{"formula": "Sc2GaAlN4 (scandium gallium aluminum nitride)", "sg": "C2/m, #12", "case": "(010)-oriented surface, 7.7 Å film", "xc": "PBEsol", "calculated band gap [eV]": 0.97}
{"formula": "Sr-La-In compound SrLaIn", "sg": "P63/mmc, #194", "case": "(10-10)-oriented surface, 9.7 Å film", "xc": "HSE06", "calculated band gap [eV]": 0.00}
{"formula": "Au-Cu-Sn compound Au5CuSn6", "sg": "P-31m, #162", "case": "(10-10)-oriented surface, 12.9 Å film", "xc": "HSE06", "calculated band gap [eV]": 0.00}
{"formula": "CaO (calcium oxide)", "sg": "P63/mmc, #194", "case": "(10-11)-oriented surface, 8.3 Å film", "experimental value": "bulk CaO (Fm-3m): band gap = 7.03 eV", "xc": "HSE06", "calculated band gap [eV]": 3.50}
{"formula": "D1a MoNi4 (101)", "case": "8.9 Å film", "experimental value": "bulk MoNi4 (I4/m): band gap = 0 eV (metallic, no gap)", "xc": "HSE06", "calculated band gap [eV]": 0.00}
{"formula": "Co2AlSi (cobalt aluminum silicide)", "case": "(110)-oriented film, about 8 Å thick (on the ordered crystal's own axes), with Zn for the outermost Al", "xc": "PBEsol+DMFT", "calculated band gap [eV]": 0.00}
{"formula": "MoTe2 (molybdenum telluride)", "sg": "P-6m2, #187", "case": "isolated sheet, 4 layers", "experimental value": "MoTe2 (P63/mmc): optical gap = 1.1 eV (monolayer, direct)", "xc": "rVV10", "calculated band gap [eV]": 0.82}
{"formula": "Ba2TiSnO6 (barium titanium tin oxide)", "sg": "Fm-3m, #225", "xc": "HSE06", "calculated band gap [eV]": 4.58}